First-principles data

Calculations on Y2Ga2Al3As7 [R3m] with PET-MAD-S 1.6 (machine-learned potential) (remark: without LO-TO splitting) yield an ω_max(Γ) of 370 cm-1.

Calculations on InAuSb2 [Pmm2] with GGA-PBEsol (remark: doubtful: the cells may differ in a second way, such as a distortion that only some of them made, so their differences needn't come from the stated change; without LO-TO splitting) yield an ω_max(Γ) of 147 cm-1.

With r2SCAN meta-GGA, we obtain for SrAl2Te4 [P4/nbm] (-3% biaxial strain in the (110) plane, other dimensions held) (remark: without LO-TO splitting) an ω_max(Γ) of 380 cm-1.

Calculations on Y2AlSi2 [Immm] (+0.5% biaxial strain in the (001) plane) with HISS (remark: without LO-TO splitting) yield an ω_max(Γ) of 394 cm-1.

With PET-OMAD-S (machine-learned potential), we obtain for Ba4PTe2I [I4/mmm] (remark: without LO-TO splitting) an ω_max(Γ) of 221 cm-1.

Calculations on CaAuZn3 [I4mm] with HSE12s (remark: without LO-TO splitting) yield an ω_max(Γ) of 182 cm-1.

With HSE06 hybrid DFT, we obtain for Ra2ZnSeO6 [Fm-3m] (remark: without LO-TO splitting) an ω_max(Γ) of 649 cm-1.

Calculations on Cd3Zn3S2Te4 [P3m1] with r2SCAN meta-GGA (remark: without LO-TO splitting) yield an ω_max(Γ) of 313 cm-1.

With SevenNet-0 (machine-learned potential), we obtain for Pb2AlTaO6 [Fm-3m] (at 1.5 GPa) (remark: without LO-TO splitting) an ω_max(Γ) of 823 cm-1.

Calculations on V3Cu2 [I4/mmm] with SevenNet-0 (machine-learned potential) (remark: without LO-TO splitting) yield an ω_max(Γ) of 260 cm-1.

Calculations on W2GaC [R3m] with HSE06 hybrid DFT (remark: without LO-TO splitting) yield an ω_max(Γ) of 693 cm-1.

With GGA-PBEsol, we obtain for Sr2RuH6 [Fm-3m] (remark: without LO-TO splitting) an ω_max(Γ) of 1776 cm-1.

With GGA-PBEsol, we obtain for Mg4PdSn [I422] (on the lattice of Mg4PdAl) (remark: without LO-TO splitting) an ω_max(Γ) of 293 cm-1.

Experiment gives TiO2 (rutile, P42/mnm) a highest zone-centre phonon of 826 cm⁻¹ (single crystal, B2g mode). With r2SCAN meta-GGA, we obtain for brookite TiO2 (remark: without LO-TO splitting) an ω_max(Γ) of 861 cm-1.

With GGA-PBEsol, we obtain for InAl3Sb4 [P-43m] (at 1 GPa) (remark: without LO-TO splitting) an ω_max(Γ) of 327 cm-1.

With HISS, we obtain for Ba2Sn3O8 [C2/m] (remark: without LO-TO splitting) an ω_max(Γ) of 662 cm-1.

Calculations on BiF3 [Cmcm] with r²SCAN+D3(BJ) (remark: without LO-TO splitting) yield an ω_max(Γ) of 431 cm-1.

Calculations on W2Ti2S7Se [P3m1] (+3% biaxial strain in the (0001) plane) with r²SCAN+D3(BJ) (remark: without LO-TO splitting) yield an ω_max(Γ) of 416 cm-1.

With r2SCAN meta-GGA, we obtain for LaWF6 [Fm-3m] (on the lattice of ScWF6) (remark: without LO-TO splitting) an ω_max(Γ) of 826 cm-1.

With GGA-PBEsol, we obtain for Ca2HfTaN4 [P2/m] (remark: without LO-TO splitting) an ω_max(Γ) of 622 cm-1.

With r²SCAN+D3(BJ), we obtain for BiIn2SbTe6 [Pm] (+1.5% biaxial strain in the (001) plane) (remark: without LO-TO splitting) an ω_max(Γ) of 157 cm-1.

Calculations on CV2 [P-3m1] (+1% uniaxial strain along [0001]) with GGA-PBEsol (remark: without LO-TO splitting) yield an ω_max(Γ) of 700 cm-1.

When ZnS (F-43m) at ambient pressure is measured, the highest zone-centre phonon is 277.5 cm⁻¹ (16 K, Raman scattering). With GGA-PBEsol, we obtain for ZnS [P6_3mc] (at 2.5 GPa) (remark: without LO-TO splitting) an ω_max(Γ) of 351 cm-1.

Calculations on Ge2Sn3 [R3m] with PET-MAD-S 1.6 (machine-learned potential) (remark: without LO-TO splitting) yield an ω_max(Γ) of 226 cm-1.